Computed values

Mo1 Pb2 (I4/mmm, tetragonal) by PBEsol → density 13.13 g/cm³, mean distance to the nearest neighbour 2.980 Å, lattice constant a 3.639 Å, lattice constant c 9.750 Å, mean distance from the Pb site to its 10 nearest neighbours 3.102 Å
Ag1 K5 Te3 (P-62m, hexagonal) by PBEsol → elastic constant C11 22.95 GPa, elastic constant C12 19.20 GPa, elastic constant C13 0.08 GPa, elastic constant C33 19.41 GPa, elastic constant C44 -3.88 GPa
Mg7 V1 (Fm-3m, cubic) by r²SCAN+rVV10 (remark: not the ground state) → density of states within about 0.2 eV of the Fermi level 0.651 states/eV per atom, spin polarisation near the Fermi level 23.58 %, largest spin moment on one atom 2.805 μB
In4P3As (Amm2) by r2SCAN → hole mass (harmonic mean over directions) 0.146 m_e
cubic PbZrO3 by PBEsol → volume 14.3 Å³ per atom; vs lab value: PbZrO3 (Pbam): volume 14.27 Å³/atom (100 K, diffraction)
In6P3As2Sb (P3m1), -1.5% biaxial strain in the (0001) plane by PW91 → calculated band gap 0.00 eV
Hf1 Mg4 O8 Ti1 (C2/m, monoclinic) by r2SCAN → lattice constant a 10.49 Å, lattice constant b 5.991 Å, lattice constant c 6.118 Å, density 4.779 g/cm³, mean distance to the nearest neighbour 1.987 Å, β of the conventional cell 125.3 °
PdNi (P-3m1), -3% biaxial strain in the (0001) plane, other dimensions held by PBEsol → magnetic moment 0.47 μB per atom